HSE03 gives LiMgLaPd2 (F222) a calculated band gap of 0.0 eV.
GW (G0W0 from HSE06) predicts that zincblende MgSe has a calculated band gap of 4.6 eV. As measured, MgSe (F-43m) has a band gap of 4.0 eV (zincblende).
HSEsol gives Al2CoFeMn2 (#139) a calculated band gap of 0.0 eV.
HSE06 gives Al5CaRh (#123) a calculated band gap of 0.0 eV.
r2SCAN+rVV10 predicts that AgGa4V2 (#139) has a calculated band gap of 0.0 eV.
evGW0@PBEsol gives HfS2 (#166) a calculated band gap of 2.0 eV. In experiments on HfS2 (phase not stated), the band gap is 2.0 eV (bulk).
r2SCAN+SOC predicts that Ga2InPSb2 (#8) has a calculated band gap of 0.0 eV.
HSE06 predicts that In3O6Sc (#146) (on the lattice of YIn3O6) has a calculated band gap of 3.3 eV.
HSE06 predicts that AuIn2Nb (#123) (on the lattice of NbCuIn2) has a calculated band gap of 0.0 eV.
GW (G0W0 from r2SCAN) predicts that TiZrO4 (Pmc21) has a calculated band gap of 4.9 eV. As measured, TiZrO4 (alloy, Pbcn) has a band gap of 3.65 eV (diffuse reflectance at room temperature).
HSE06 gives Hf5Mg3N3Zr (#8) a calculated band gap of 0.0 eV.
GW (G0W0 from HSE06) predicts that AsBaNa (#194) has a calculated band gap of 0.4 eV.
HSE06 predicts that Pb3S4Se2Sn3 (#156) (+1% uniaxial strain along [0001]) has a calculated band gap of 0.5 eV.
LDA gives Ca2IrRhN2 (Pmmm) a calculated band gap of 0.0 eV.
HSE06 gives CaHfN2 (#129) a calculated band gap of 2.9 eV.
HSE06 predicts that GaLi5O4 (#10) (on the lattice of Li5InO4) has a calculated band gap of 4.8 eV.
rev-vdW-DF2+U+SOC predicts that GeSY (#129) has a calculated band gap of 0.0 eV.
mTASK gives GaAl4Sb2N3 (C2) a calculated band gap of 0.0 eV.
r2SCAN0 gives BaF6Ni (#166) (+2% uniaxial strain along [1-100]) a calculated band gap of 4.9 eV.
DD-r2SCANH predicts that C2Mg (#12) has a calculated band gap of 4.6 eV.
r2SCAN+D3(BJ)-ATM predicts that Ga3In2N7Sc2 (#160) has a calculated band gap of 1.3 eV.
GW (G0W0 from PBEsol) predicts that hexagonal Ga2S3 (#169) (+2% biaxial strain in the (0001) plane, other dimensions held) has a calculated band gap of 3.0 eV. Experiment gives unstrained Ga2S3 (α) an optical gap of 3.42 eV (77 K).
HSE06 predicts that SiTe2 (#122) (+1.6% uniaxial strain along [001], other dimensions held) has a calculated band gap of 1.8 eV.
PBEsol0 gives ZnCu2GeTeSe3 (Cm) a calculated band gap of 1.2 eV.
HSEsol predicts that HfPtSe6Sn (#146) (-2.4% biaxial strain in the (0001) plane) has a calculated band gap of 1.3 eV.
HSEsol predicts that Al2NiRh (#8) has a calculated band gap of 0.0 eV.
HSE06 predicts that AlNi4Zn3 (#139) has a calculated band gap of 0.0 eV.
HSE06 gives Ga2S2Te (#109) a calculated band gap of 3.0 eV.
HSE06 gives AsPRb2Se6 (#44) a calculated band gap of 1.4 eV.
r2SCAN predicts that Fr3ScF6 (I4/m) (on the lattice of Fr3LuF6) has a calculated band gap of 6.3 eV.
HISS+SOC gives Al3In3N5Sb (#8) a calculated band gap of 0.0 eV.
PBEsol gives Al3AuLa (#107) a calculated band gap of 0.0 eV. Experimentally, it has a band gap of 0 eV (a metal, no gap).